At the MACE-MPA-0 (machine-learned potential) level, ZnSnO₂ (Pm, monoclinic) (at 8 GPa) shows an average volume per atom of 13.7 Å^3/atom.

At the EAM (force field) level, FeCoPdNi (Pmmm, orthorhombic) shows an average volume per atom of 12.3 Å^3/atom.

According to r2SCAN, YFe₂ (P6₃/mmc, hexagonal) (ISPIN = 1) has an average volume per atom of 14.8 Å^3/atom.

According to PET-OMat-S (machine-learned potential), Li₃Ge₂ (P4/mbm, tetragonal) has an average volume per atom of 17.0 Å^3/atom.

According to PBEsol, Au₂AgIn (P6̄m2, hexagonal) has an average volume per atom of 21.1 Å^3/atom.

According to PBE, Al₂PAs (R3m, rhombohedral) (under uniaxial strain of +0.75% in the [112̄0] direction) has an average volume per atom of 22.2 Å^3/atom.

At the PBEsol level, CaMgZn₄As₄ (P2/m, monoclinic) shows an average volume per atom of 19.6 Å^3/atom.

According to PBE, Ca₂Ag₃Ga₃ (Pm, monoclinic) (-3% biaxial strain parallel to (010)) has an average volume per atom of 20.7 Å^3/atom.

At the PBE level, tetragonal barium metaplumbate shows an average volume per atom of 16.9 Å^3/atom. In the lab, BaPbO3 (C2/m) shows a volume of 15.47 Å³/atom (diffraction).

According to PBE+D3(BJ), TaSnSe₄ (P2/m, monoclinic) has an average volume per atom of 24.2 Å^3/atom.

According to LDA, InAlN₂ (Cm, monoclinic) (under uniaxial strain of +3% in the [100] direction) has an average volume per atom of 12.6 Å^3/atom.

According to SevenNet-0 (machine-learned potential), CuZnO2 (P3m1) has an average volume per atom of 12.0 Å^3/atom.

At the PBE+D3(BJ) level, HfPtS₄ (P2/m, monoclinic) (under uniaxial strain of +2% in the [100] direction) shows an average volume per atom of 20.1 Å^3/atom.

At the r2SCAN level, W7Ta (C2/m) shows an average volume per atom of 16.1 Å^3/atom.

At the PBE level, GeSi₉ (R3m, rhombohedral) shows an average volume per atom of 20.7 Å^3/atom.

At the PBE level, Ge₃Sn₈C₃ (Cm, monoclinic) shows an average volume per atom of 24.3 Å^3/atom.

According to CHGNet 0.3.0+D3(BJ) (machine-learned potential), W₃MoS₈ (Pmm2, orthorhombic) (-1.2% biaxial strain parallel to (010)) has an average volume per atom of 17.5 Å^3/atom.

According to PET-OMat-S (machine-learned potential), Sn3SSeTe (C2) (C2 order with 71% unlike pairs) has an average volume per atom of 29.0 Å^3/atom.

At the PBEsol level, YNi₃GaBi (P6̄m2, hexagonal) shows an average volume per atom of 16.7 Å^3/atom.

According to PET-OMAD-S (machine-learned potential), ScGaN₂ (P4/mmm, tetragonal) (under uniaxial strain of -1.6% in the [100] direction) has an average volume per atom of 10.3 Å^3/atom.

At the PET-OMat-S (machine-learned potential) level, Pt₂Ni₂GeSi₃ (Pm, monoclinic) (-0.8% biaxial strain parallel to (010)) shows an average volume per atom of 14.1 Å^3/atom.

According to SevenNet-l3i5 (machine-learned potential), InAlAsP (R3m, rhombohedral) has an average volume per atom of 24.7 Å^3/atom.

At the PBEsol level, AuAg3In (R3m) (+3% biaxial strain in the (0001) plane) shows an average volume per atom of 18.4 Å^3/atom.

At the r2SCAN level, YGa₃ (Pm3̄m, cubic) shows an average volume per atom of 19.1 Å^3/atom.

According to MACE-MPA-0 (machine-learned potential), CoNiAl₂ (P2/m, monoclinic) (+0.75% biaxial strain parallel to (010)) has an average volume per atom of 12.4 Å^3/atom.

At the r2SCAN level, gallium-II (I4̄3d, cubic) (-1% biaxial strain parallel to (111)) shows an average volume per atom of 17.6 Å^3/atom. Measurements on unstrained Ga (Cmcm) find a volume of 18.68 Å³/atom (257 K, diffraction).

According to PET-OMat-S (machine-learned potential), KTiSe₂ (R3m, rhombohedral) has an average volume per atom of 24.5 Å^3/atom.

At the rev-vdW-DF2 level, WTiMo₂Se₈ (Pm, monoclinic) shows an average volume per atom of 21.6 Å^3/atom.

According to PET-MAD-S 1.6 (machine-learned potential), BaClI (F4̄3m, cubic) has an average volume per atom of 40.9 Å^3/atom.

According to SevenNet-0 (machine-learned potential), Zn₄Sn₂SiGeN₈ (P1, triclinic) (-1% biaxial strain parallel to (001)) has an average volume per atom of 12.4 Å^3/atom.

According to PET-OMAD-S+D3(BJ) (machine-learned potential), MgCd₄O₅ (Cm, monoclinic) (under uniaxial strain of +2% in the [010] direction) has an average volume per atom of 14.9 Å^3/atom.

At the PBE+D3(BJ) level, Ti2Pt3Se10 (P-3m1) shows an average volume per atom of 20.6 Å^3/atom.